First-principles data

Within CHGNet 0.3.0 (machine-learned potential), manganese aluminum (space group No. 221) (+0.75% uniaxial strain parallel to [111]) is found to have a mean atomic volume of 13 Å³ per atom.
Within PBEsol, ordered Cd0.75Hg0.25S (space group No. 25) is found to have an E_form of -0.5 eV/atom.
AgNiCuAl (space group No. 47) was studied in EAM (force field) (remark: doubtful: it relaxed to a cell whose proportions differ from the given one's by over 8%), where its mean atomic volume equals 15 Å³ per atom.
Within PET-MAD-S 1.6 (machine-learned potential), SnIn2Se2Te2 (space group No. 44) is found to have a lowest optical phonon frequency at Γ (imaginary shown as negative) of -71.69 1/cm.
Within PBEsol, C40 CrSi2 (space group P6222) is found to have a mean atomic volume of 12 Å³ per atom. In the lab, CrSi2 (P6222) shows a volume of 12.02 Å³/atom (diffraction).
Within rVV10, 1T-palladium diselenide (space group No. 164) is found to have an E_form of -0.3 eV/atom.
Within PET-OMat-S (machine-learned potential), NiSnPd3Al (space group No. 187) is found to have a Hill shear modulus of 28.93 GPa, a modulus of elasticity (Hill average) of 81.49 GPa, an elastic stiffness c11 of 232.1 GPa, an elastic stiffness c12 of 149.6 GPa, an elastic stiffness c13 of 87.16 GPa and an elastic stiffness c33 of 228.4 GPa.
rhombohedral antimony selenide was studied in LDA (remark: doubtful: it includes the strain energy of another functional's geometry), where its E_form equals -0.2 eV/atom. Experiment gives Sb2Se3 (orthorhombic, Pnma) a formation enthalpy of -127 kJ/mol.
Within PBEsol, Sc4Sb3Se (space group No. 65) (biaxial ε∥ = +0.5%, (001) plane) is found to have a mean atomic volume of 23 Å³ per atom.
Within B1WC, Ge2MgSSe2 (space group P-3m1) is found to have a computed Eg (direct) of 0.984 eV.
Sr3CdV4O12 (space group No. 123) was studied in PBE+U, where its mean atomic volume equals 12 Å³ per atom.
Within r2SCAN, Zr6CuSn (space group Pm-3) (+2% uniaxial strain along [111], other dimensions held) is found to have a density of states within about 0.2 eV of the Fermi energy of 0.711 states/eV per atom, an energy difference ΔE with respect to the unstrained lattice of 4.175 meV/atom and a uniaxial normal stress (compression negative) of 3.168 GPa.